Simulation summary

Within DFT (r2SCAN), Ba2In2O5 (Pbca) is found to have a volume per atom of 18 Å3/atom. In experiments on Ba2In2O5 (Ima2), the volume is 16.97 Å³/atom (diffraction).
Hf₂AlN MAX phase (P6₃/mmc) was studied in DFT (r2SCAN) (remark: without scattering by electrons; metallic, and in good metals electrons carry most of the heat; the lattice part leaves out scattering by electrons, so may be too high), where its electronic thermal conductivity from the Wiedemann–Franz law at 300 K equals 40.00 W/mK, its r2SCAN-BTE κ_l ∥ a at 300 K equals 28.05 W/mK, its lattice thermal conductivity along the b axis at 300 K (BTE, r2SCAN) equals 28.05 W/mK, its lattice thermal conductivity along [001] at 300 K obtained by solving the BTE with r2SCAN force constants equals 16.17 W/mK, its isotopically pure average lattice thermal conductivity at 300 K (r2SCAN, BTE) equals 25.06 W/mK and its LTC in the direction of easiest heat flow at 300 K from the phonon Boltzmann equation at the r2SCAN level equals 28.05 W/mK.
The (511̄) facet of Sc₈RuAg₂ (C2/m) was studied in DFT (r2SCAN), where its specific surface energy equals 1.2 J m-2.
Within Boltzmann equation in r2SCAN, Y2WO6 (P2/c) is found to have a fractional contribution of intermode tunnelling to κ_ph at T = 300 K from the phonon Boltzmann equation in r2SCAN of 11.27 %, a ratio of the largest to the smallest principal lattice thermal conductivity at 300 K calculated with r2SCAN of 1.39, a lattice thermal conductivity along the least conductive direction at 300 K (r2SCAN) of 4.10 W/mK, a r2SCAN average phonon linewidth-to-frequency ratio at 300 K of 1.9 % and a direction-averaged lattice contribution to the thermal conductivity at 300 K from Boltzmann transport theory at the r2SCAN level of 4.73 W/mK.
RbAgHfTe₃ (P2₁/m) was studied in r2SCAN+rVV10, where its crystallographic density D_x equals 6.57 g/cm³, its energy above the convex hull of competing phases equals -17 meV per atom and its cohesive energy E_c equals 3.94 eV atom⁻¹.
Within hybrid DFT (HSE06), tetragonal ZrOS (P4/nmm) (temperature: 300) is found to have a BTE-calculated κ_latt in the direction of easiest heat flow at 300 K (DFT-HSE06) of 20.15 W/mK, an average isotopically pure lattice thermal conductivity at 300 K (BTE, HSE06) of 17.66 W/mK, a fractional four-phonon scattering rate Γ_4/Γ_tot of heat-carrying phonons at 300 K from the HSE06 Boltzmann transport equation (BTE) of 3.3 %, a MFP below which phonons contribute 50% of κ_lat at 300 K (HSE06, BTE) of 18.9 nm, an a-axis lattice thermal conductivity at 300 K (BTE, HSE06) of 20.15 W/mK and a κ_L along b at 300 K (BTE, HSE06) of 20.15 W/mK.
CuMg₂AlSe₄ (I4̄2m) was studied in DD-RSH-CAM with spin-orbit coupling, where its computed bandgap difference (lowest direct − fundamental, DD-RSH-CAM) equals 0.00 eV.
Within r2SCAN+rVV10, Ba₂Cu₃VS₆ (C2/c) is found to have a heat of formation of -1.3 eV atom⁻¹.
HoTaC₂ (R3̄m) was studied in DFT (r2SCAN), where its shear modulus of elasticity equals 170 GPa and its Young's modulus of elasticity equals 409 GPa.
Within r2SCAN+rVV10, Y₃CBi (Pm3̄m) is found to have a crystallographic density D_x of 6.89 g/cm³, an energy above the convex hull of competing phases of 18 meV per atom, a cohesive energy E_c of 5.37 eV atom⁻¹ and a total density of states (TDOS) at E_F of 0.57 per eV per atom.
Within DFT (r2SCAN), BaZnO₂ (P3₁21) (remark: without LO-TO splitting) is found to have a maximum zone-center phonon frequency (no LO-TO splitting) of 628 cm-1.
CaLaFeMoO6 (Pc) was studied in r2SCANh, where its volume per atom equals 12 Å3/atom.
Zn₂TeS (I4̄2d) (temperature: 600, bands: hse06, carriers: electrons, doping: 19) was studied in strained cells' stresses (r2SCAN+rVV10), where its longitudinal modulus used as AMSET input equals 105 GPa.
Within DFT (r2SCAN), chalcopyrite BeSnP₂ is found to have a volume per atom of 20 Å3/atom.
Within DFT (r2SCAN), Mn₂Pd₄InSb (R3̄m) is found to have a volume per atom of 16 Å3/atom.
Within DFT (r2SCAN), the (001) facet of FePd₇ (I4/mmm) is found to have a specific surface energy of 1.7 J m-2.
Within Boltzmann equation in r2SCAN, Rb2CrO4 (Pnma) is found to have a mean relative phonon linewidth at 300 K (BTE, r2SCAN) of 20.34 %.
NaBaSn2 (Pnma) was studied in Eliashberg theory (on r2SCAN's linear response, with PBEsol's spin-orbit correction), where its γ (r2SCAN, with SOC correction if any) equals 2.66 mJ/(mol K²), its anisotropic Eliashberg T_c (r2SCAN, with any spin-orbit correction) equals 0.0 K, its λ equals 0.21, its isotropic Migdal–Eliashberg critical temperature equals 0.0 K, its λ × mean-squared phonon energy from r2SCAN (SOC correction included, if any) equals 27 meV² and its ω_log (r2SCAN, with any SOC correction) equals 9.0 meV.
Sn4SbTe3 (R-3m) (spin-orbit: if heavy) was studied in the Boltzmann equation for a metal (on r2SCAN's electron-phonon coupling, with PBEsol's spin-orbit correction), where its phonon contribution to the electrical resistivity at 300 K equals 59.78 μΩ·cm, its lowest principal value of ρ_e-ph at 300 K from r2SCAN with any correction for spin-orbit interaction equals 58.63 μΩ·cm, its r2SCAN electrical resistivity anisotropy ratio (max/min, including any SOC correction) equals 1.03, its electron λ_mfp (300 K, r2SCAN, any SOC correction applied) equals 4.6 nm, its electron Drude lifetime τ_D at T = 300 K from r2SCAN, with spin–orbit correction if any equals 5.2 fs and its r2SCAN square-wire resistivity ρ (w = 8 nm, T = 300 K, any SOC correction included) equals 89.8 μΩ·cm.
Within rev-vdW-DF2, TaAl₅ (P6₃22) is found to have a heat of formation of -0.2 eV atom⁻¹.
Zn₄SeS₃ (R3m) was studied in r2SCAN+rVV10, where its r2SCAN-BTE κ_l ∥ a at 300 K equals 19.77 W/mK, its lattice thermal conductivity along the b axis at 300 K (BTE, r2SCAN) equals 19.77 W/mK, its lattice thermal conductivity along [001] at 300 K obtained by solving the BTE with r2SCAN force constants equals 17.88 W/mK, its phonon MFP at 50% of cumulative κ_L at 300 K from the Boltzmann transport equation with r2SCAN equals 253.1 nm, its isotopically pure average lattice thermal conductivity at 300 K (r2SCAN, BTE) equals 20.18 W/mK and its r2SCAN BTE 4ph share of heat-carrying phonon scattering at T = 300 K equals 16.2 %.
MgZnS2 (Pmn21) was studied in r2SCAN+rVV10, where its shear modulus of elasticity equals 26 GPa and its Young's modulus of elasticity equals 70 GPa.
InSb₂Te (P3̄m1) was studied in r2SCAN+rVV10, with independent particles, where its film extinction coefficient at 248 nm equals 2.66 and its real part of the film's complex refractive index at 248 nm equals 1.62.
Within DFT (r2SCAN), HgB₄O₇ (Pmn2₁) is found to have a r2SCAN-BTE κ_l ∥ a at 300 K of 4.44 W/mK, a lattice thermal conductivity along the b axis at 300 K (BTE, r2SCAN) of 9.39 W/mK, a lattice thermal conductivity along [001] at 300 K obtained by solving the BTE with r2SCAN force constants of 8.14 W/mK, a phonon MFP at 50% of cumulative κ_L at 300 K from the Boltzmann transport equation with r2SCAN of 7.5 nm, an isotopically pure average lattice thermal conductivity at 300 K (r2SCAN, BTE) of 7.55 W/mK and a r2SCAN BTE 4ph share of heat-carrying phonon scattering at T = 300 K of 9.4 %.
Within r2SCAN+DMFT at 600 K with no U on the anions, paramagnetic, with an assumed rate for phonons, beta-pyrochlore CsW₂O₆ (double counting: following, bands: r2scan, kelvin: 600) is found to have an electrical resistivity ρ of the paramagnetic phase at 600 K from DMFT of 431 μΩ·cm and a thermopower S (DMFT, PM phase, 600 K) of -63 μV K⁻¹.
SrRuO₄ (P2/c) was studied in DFT (r2SCAN), where its crystallographic density D_x equals 5.11 g/cm³, its energy above the convex hull of competing phases equals 35 meV per atom and its cohesive energy E_c equals 5.00 eV atom⁻¹.
Within an index that was given by hand, GdIrGe₂ (Immm) (gap: HSE06) (remark: with an index that was given by hand) is found to have a best focus (BF) difference between two pitches on the photomask of 12.5 nm, a layer thickness d (OD = 3, λ = 193 nm) of 57 nm, an image contrast of the mask's dense lines of 93.4 %, a real part of the film's complex refractive index at 193 nm of 1.10 and a film extinction coefficient at 193 nm of 1.95.
Li₃N (P6₃/mmc) was studied in phonons at Γ and the response to a field (r2SCAN+rVV10), where its static dielectric constant ε_s (AMSET input) equals 12.1 and its effective polar phonon energy equals 76 meV.
Tl2SnCl6 (Fm-3m) was studied in DFT (r2SCAN), where its heat of formation equals -1.2 eV atom⁻¹.
Within hybrid DFT (HSE06), BaCu₂S₂ (I4₁/amd) is found to have a BTE-calculated κ_latt in the direction of easiest heat flow at 300 K (DFT-HSE06) of 2.12 W/mK.
Within hybrid DFT (HSE06), AgGa₃As₂Se₂ (P4̄m2) is found to have a N_v*K* (electrons, HSE06) of 1, a m_e* (HSE06, lightest direction) of 0.08 m0, a maximum eigenvalue of the electron effective mass tensor at the HSE06 level of 0.12 m0, a minimum vertical separation between the two lowest conduction bands near the CBM (HSE06) of 1.02 eV, an assured N_v*K* for electrons (HSE06) of 1 and an assured conduction-band density of states effective mass at the HSE06 level of 0.09 m0.
Ag₂ZnGeS₄ (Pc) (temperature: 600, bands: hse06, carriers: electrons, doping: 19) was studied in strained cells' levels (r2SCAN, without spin-orbit coupling), where its deformation potential constant E_1 for electrons equals 5.4 eV.